Compound & Symmetry & Case & Method & Result & observed \\
\hline
MgV2Si21O48 & C2 & - & r2SCAN+rVV10 & bulk modulus 37 GPa & - \\
Al3S4Cl & C2 & Be(Al) defect & r2SCAN, against HSE06's band edges & depth of the donor charge transition level from the CBM 2.78 eV & - \\
ordered IrSb1.5As1.5 & R-3 & - & the study of doping limits (r2SCAN+rVV10, against HSE06's band edges) & lowest Fermi level attainable by p-type doping, referenced to the VBM -1.09 eV; n-type dopability limit below the conduction-band minimum (CBM) -0.17 eV & - \\
(0001)-oriented FePd2 surface & P-3m1 & slab: large & RPBE & E_ads(O) from RPBE 2.17 eV & - \\
SrMg2As2 & P-3m1 & (01-11) surface & r2SCAN+rVV10 & surface energy γ 0.7 J/m^2 & - \\
(0 0 1)-oriented Ac2NPo surface & P4/nmm & - & r2SCAN meta-GGA & surface energy γ 0.3 J/m^2 & - \\
Li4SrCu3F12 & Im-3 & - & r2SCAN meta-GGA & bulk modulus 75 GPa & - \\
TaFeIr2Al2 & P-3m1 & - & r2SCAN meta-GGA & shear modulus G 78 GPa; E 211 GPa & - \\
(0 1 0)-oriented α-bismuth tantalate surface & - & - & HSE06, as a correction to r2SCAN & E_vac − EC (HSE06) 1.36 eV; HSE06 ionization potential of the most stable surface 5.90 eV & - \\
La6CrO12 & R-3 & - & a learned potential, on slabs that it relaxed and DFT didn't & area-weighted surface energy of the Wulff shape (MLIP-relaxed slabs, no DFT relaxation) 0.66 J/m^2; relative area of the predominant {hkl} family on the equilibrium crystal shape (ECS), from MLIP-optimized slabs without DFT reoptimization 48 %; Wulff shape flatness (MLIP-relaxed slabs, no DFT relaxation) 1; equilibrium morphology elongation (slabs optimised with an ML potential, not with DFT) 1.22; equilibrium morphology sphericity (slabs optimised by ML potential, not by DFT) 0.90 & - \\
Zr6AuBi2 & P-62m & - & r2SCAN+rVV10 & computed Eg 0.0 eV & - \\
chalcopyrite MgSiAs2 & I-42d & - & HSE06 hybrid DFT & computed minimum direct energy gap 1.80 eV & band gap 1.83 eV \\
Ba5Zn2(BO3)4F2 & C2/c & - & r2SCAN meta-GGA & V/N 14 Å^3/atom & - \\
Y6MoSb2 & P-62m & non-spin-polarized & r2SCAN meta-GGA & V/N 28 Å^3/atom & - \\
Y5Ru3 & I4/mcm & - & r2SCAN meta-GGA & V/N 24 Å^3/atom & - \\
LaPrSn6 & Amm2 & - & r2SCAN meta-GGA & V/N 29 Å^3/atom & - \\
Bi3O4(NO3)2 & P2 & - & optB86b-vdW & V/N 13 Å^3/atom & - \\
Na3BiSe4 & I-43m & - & r2SCAN+rVV10 & V/N 26 Å^3/atom & - \\
Zr6NiSb2 & P-62m & - & r2SCAN meta-GGA & V/N 21 Å^3/atom & - \\
Mg25Al2O28 & R-3m & - & r2SCAN meta-GGA & V/N 9 Å^3/atom & - \\
GaGeH3CO3 & P-31c & - & r2SCAN+D4 & bulk modulus 32 GPa & - \\
Ba4Zn4Ge19 & I-42m & - & r2SCAN meta-GGA & formation enthalpy -0.3 eV/atom & - \\
TiTaSe4 & P2/m & - & rev-vdW-DF2 & crystal density 6.93 g/cm³; formation energy with respect to competing phases 1 meV atom⁻¹; N(EF) 0.42 per eV per atom & - \\
In15BSbAs15 & R3m & - & HSEsol & net magnetic moment μ 0.0 μ_B/atom & - \\